Calculated properties

[DFT (PBEsol)] Ba3CaZn2N2Sb2 [Pm] (remark: doubtful: the gap is so narrow that the bands may be inverted): directionally averaged hole effective mass (harmonic mean) = 0.208 m_e
[DFT (PBEsol)] PtCo4Fe, (10-10)-oriented film, about 10 Å thick, with palladium in place of the outermost cobalt: average nearest-neighbor distance ⟨dNN⟩ = 2.404 Å, thickness between the outermost atoms = 9.532 Å, separation between a replacement atom and the closest atom in the rest of the thin film = 2.445 Å
[rVV10] Zr2Hf3S6Te4 [Cm, No. 8], free-standing 2D crystal, 1-layer-thick film (remark: doubtful): WF = 5.08 eV
[PBEsol+D3(BJ)] Sr2B4SnPbS12 [P-1, No. 2]: theoretical Eg = 0.52 eV
[HSE06 hybrid DFT] Y2TeS [P6_3/mmc, No. 194], (11-20) surface plane, film thickness 8.0 Å: theoretical Eg = 0.00 eV
[r2SCAN meta-GGA] Ga3In3Sc2N8 [Cm, No. 8], neutral nitrogen vacancy (site 1 of 8), pure-element reservoirs, 32-atom supercell: ΔEf = 2.56 eV
[HSE06 hybrid DFT] NiMg [P6_3/mmc, No. 194], neutral nickel vacancy, 36-site supercell, μ_Ni at the Ni-rich limit (remark: doubtful: it includes the strain energy of another functional's geometry): ΔEf = 1.00 eV
[r2SCAN meta-GGA] CuAuYSi2 [I-4m2, No. 119], (100) surface plane, film thickness 6.1 Å (remark: doubtful): electronic density of states near the Fermi level (within about 0.2 eV) = 0.470 states/eV per atom
[HSE06 hybrid DFT] BiSbSi3S9 [P63]: volume per atom = 27.2 Å3/atom
[DFT (PBEsol)] GaRh2Hf [P4/mmm, No. 123], palladium at the rhodium position, 1 of 16 replaced: energy of substitution = 0.69 eV
[HISS] NiCoPdPt3Si6 [Pm, No. 6]: electronic density of states near the Fermi level (within about 0.4 eV) = 0.099 states/eV per atom
[r2SCAN+D3(BJ)] pilsenite (Bi4Te3) [R-3m, No. 166], cadmium at the bismuth position (3-fold site), 1 of 16 replaced: energy of substitution = 1.03 eV
[DFT (PBEsol)] Ca3PtGa3Sn2 [P-62m] (remark: without LO-TO splitting): top zone-centre optical mode = 221 cm-1
[PET-OMAD-S (machine-learned potential)] SnGaZr4C2 [P-6m2, No. 187], (11-20) surface plane, film thickness 8.3 Å: γ_surf = 2.01 J/m²
[DFT (PBEsol)] Ti2CoS4 [C2/m, No. 12], (010) surface plane, film thickness 6.6 Å: WF = 4.89 eV
[r2SCAN meta-GGA] Pt5Fe4 [I4/mmm, No. 139]: net magnetization = 1.66 μ_B/atom
[r2SCAN+D3(BJ)] AgV4S8 [I-4m2, No. 119], (001) surface plane, film thickness 9.6 Å: theoretical Eg = 0.00 eV
[DFT (PBEsol)] columbium [Fd-3m, No. 227]: volume per atom = 18.3 Å3/atom; vs experimental value: Nb (Im-3m): volume 18.56 Å³/atom (diffraction)
[HSE06 hybrid DFT] cubic perovskite thallium manganese trichloride: theoretical max. energy gap near EF = 4.950 eV, theoretical HOMO-LUMO energy gap ΔEHL = 4.950 eV, maximum spin magnetic moment on a single atom = 4.556 Bohr magnetons; vs experimental value: TlMnCl3 (phase not stated): ordered moment 4.7 μB (for Mn, 77 K)
[DFT-LDA] HfSHBr, tantalum at the hafnium position in a sheet, 1 of 9 replaced (remark: doubtful: it includes the strain energy of another functional's geometry): energy of substitution = 3.08 eV
[r2SCAN meta-GGA] ytterbium dirhodium disilicide [I4/mmm, No. 139], copper at the rhodium position, 1 of 10 replaced (remark: doubtful): electronic density of states near the Fermi level (within about 0.4 eV) = 2.208 states/eV per atom
[HSE06 hybrid DFT] V2Se3 [P-1, No. 2], (010) surface plane, film thickness 13.2 Å (remark: not the ground state): net magnetization = 0.80 μ_B/atom
[r2SCAN meta-GGA] Rh2V3Ta3 [R32, No. 155], neutral rhodium vacancy, pure-element reservoirs, 32-atom supercell: ΔEf = 5.11 eV
[r2SCAN meta-GGA] CoPS [Pmn21], (010) surface, 13.1 Å film: average nearest-neighbor distance ⟨dNN⟩ = 2.161 Å, separation of the film's two opposite outermost atomic planes = 12.82 Å, shortest nearest-neighbor distance = 2.093 Å
[vdW-DF2] Cs2SnCl6 [P-3m1], neutral Cs interstitial, 27-atom cell (remark: doubtful: the moment doesn't fit the electron count, so bands are partly filled on this k-mesh): net spin magnetization integrated over the cell = 0.893 Bohr magnetons, maximum spin magnetic moment on a single atom = 0.267 Bohr magnetons
[DFT (PBEsol)] CuAg2Co [R3m, No. 160], (11-20) surface plane, film thickness 8.1 Å: γ_surf = 1.26 J/m²
[DFT (PBEsol)] MnCa5P4 [Cm, No. 8] (remark: not the ground state): incompressibility = 50 GPa
[r2SCAN meta-GGA] In3Ag8 [C2/m, No. 12], (100) surface plane, film thickness 13.5 Å: WF = 4.11 eV
[r2SCAN meta-GGA] AgCuTiF8 [P3m1, No. 156]: ΔHf = -2.41 eV atom⁻¹
[HSE06 hybrid DFT] AuV8 [I4/mmm, No. 139], (110) surface plane, film thickness 6.3 Å: WF = 4.65 eV
[HSE06 hybrid DFT] cubic monocalcium silicate perovskite [Pm-3m, No. 221], yttrium at the calcium position, 7.14% Y doping (remark: doubtful: the cell's symmetry or starting geometry may have kept it from a lower structure): theoretical max. energy gap near EF = 5.539 eV
[HSE06 hybrid DFT] SrPdTe [P-6m2], (11-20) surface, 6.9 Å film: theoretical lowest direct bandgap = 1.204 eV